First-principles data

## cadmium mercury telluride Cd3HgTe4 in No. 8, (010)-oriented surface, 11.5 Å thick film
LDA results
ionization energy: 5.36 eV

## rutile (titania), +1.2% biaxial strain in the (001) plane
PBEsol results
lattice constant a: 4.649 Å
lattice constant c: 2.921 Å
experiment: unstrained TiO2 (P42/mnm): a = 4.589, c = 2.958 Å (diffraction)

## SnSi2CGe2 in No. 44, (100)-oriented surface, 5.8 Å thick film
PBE results
density of states within about 0.2 eV of the Fermi level: 0.306 states/eV per atom

## hafnium titanate in No. 125
PBE results
static dielectric constant: 33.3
experiment: HfTiO4 (alloy, Pbcn): static permittivity 33 (293 K, dielectric measurement at 1 kHz)

## Hf5C2N3 in No. 166
PET-OMAD-S (machine-learned potential) results
volume: 11.7 Å³/atom

## zinc tin trioxide in No. 12
PBE results
lattice constant a: 11.42 Å
lattice constant b: 3.250 Å
lattice constant c: 8.441 Å
density: 5.428 g/cm³
mean distance to the nearest neighbour: 2.003 Å
β of the conventional cell: 115.0 °

## tin beryllium sulfide SnBeS2 in No. 8
PBE+D3 results
calculated smallest direct gap: 2.211 eV

## Mo2AlN3 in R32
PBE results
formation energy: -0.68 eV/atom

## magnesium aluminum antimonide Mg4AlSb in No. 166, neutral vacancy on the Mg sublattice (V_Mg) (10-fold site), pure-element reservoirs, 24-atom supercell
PET-MAD-S 1.6 (machine-learned potential) results
formation energy: 1.30 eV

## galena (lead sulphide) in No. 225, (001)-oriented surface, 14.9 Å thick film
HSE06 results
calculated smallest direct gap: 1.366 eV
experiment: bulk PbS (rocksalt, Fm-3m): smallest direct gap 0.41 eV (300 K)

## lutetium bismuth vanadium oxide LuBiV2O8 in No. 82
r2SCAN results
remark: doubtful
hole mass (harmonic mean over directions): 1.573 m_e

## Bi3SbSe3Te3 in No. 1, Bi-site Pb (Pb_Bi) (site 1 of 3), 1 out of 9
PBE+D3(BJ) results
remark: doubtful
substitution energy: 0.13 eV

## Sr2HfSnO6 in I4/m, (100) surface, 8.5 Å film
PBEsol results
mean distance to the nearest neighbour: 2.103 Å
distance between the film's outermost nuclei: 7.792 Å
shortest distance between two atoms: 1.920 Å

## wurtzite boron monophosphide in No. 186, (11-20)-oriented surface, 14.4 Å thick film
PBE results
surface energy: 1.60 J/m2

## chalcopyrite copper aluminum sulfide, (110)-oriented surface, 7.4 Å thick film
PBE results
ionization energy: 5.48 eV

## Zr2AlN3 in I4/mmm
PBE results
remark: doubtful: it includes the strain energy of another functional's geometry
formation energy: -1.41 eV/atom